DFT results

TaGaAl2 (space group I4/mmm) | DFT (r2SCAN) | G-modulus: 110 GPa | Young's modulus (Y): 264 GPa
HfVW (space group Imma) | DFT (r2SCAN) | G-modulus: 54 GPa | Young's modulus (Y): 148 GPa
monoclinic Ca₂MnTaO₆ (space group P2₁/m, no. 11) | r2SCAN+U | G-modulus: 85 GPa | Young's modulus (Y): 217 GPa
orthorhombic Y₂ZnSi₃ (space group Imm2, no. 44) | DFT (r2SCAN) | G-modulus: 65.3 GPa | Young's modulus (Y): 159 GPa
tetragonal ZrGe₂O₆ (space group P4₂/mnm, no. 136) | DFT (r2SCAN) | G-modulus: 121 GPa | Young's modulus (Y): 310 GPa
hafnon (HfSiO₄) | r2SCAN+U | G-modulus: 114 GPa | Young's modulus (Y): 296 GPa [experiment: Young's modulus = 297 GPa (powder, nanoindentation)]
tetragonal ZnBeO₂ (space group I-42d, no. 122) | DFT (r2SCAN) | G-modulus: 89 GPa | Young's modulus (Y): 229 GPa
TiCrC2 (space group P63/mmc) | DFT (PBEsol) | G-modulus: 200 GPa | Young's modulus (Y): 494 GPa
AgCuZnGeTe4 (space group I-4) | r2SCAN+rVV10 | G-modulus: 20 GPa | Young's modulus (Y): 54 GPa
tetragonal CeTiGe (space group I4/mmm, no. 139) | DFT (r2SCAN) | G-modulus: 48 GPa | Young's modulus (Y): 119 GPa
tetragonal Mg₂Pt (space group I4/mcm, no. 140) | DFT (r2SCAN) | G-modulus: 43 GPa | Young's modulus (Y): 109 GPa
t-Se | r2SCAN+rVV10 | G-modulus: 11 GPa | Young's modulus (Y): 29 GPa [experiment: shear modulus = 9.2 GPa (trigonal, isotropic value for single-crystal data), Young's modulus = 24 GPa]
rhombohedral BaGe₇P₁₂ (space group R-3, no. 148) | DFT (r2SCAN) | G-modulus: 18 GPa | Young's modulus (Y): 47 GPa
tetragonal BaRh₂Ge₂ (space group I4/mmm, no. 139) | DFT (r2SCAN) | G-modulus: 43 GPa | Young's modulus (Y): 108 GPa
tetragonal CuInGeSe₄ (space group I-4, no. 82) | r2SCAN+rVV10 | G-modulus: 20 GPa | Young's modulus (Y): 52 GPa
monoclinic Cs₇Ni₄F₁₅ (space group P2₁/c, no. 14) | r2SCAN+U | G-modulus: 18 GPa | Young's modulus (Y): 46 GPa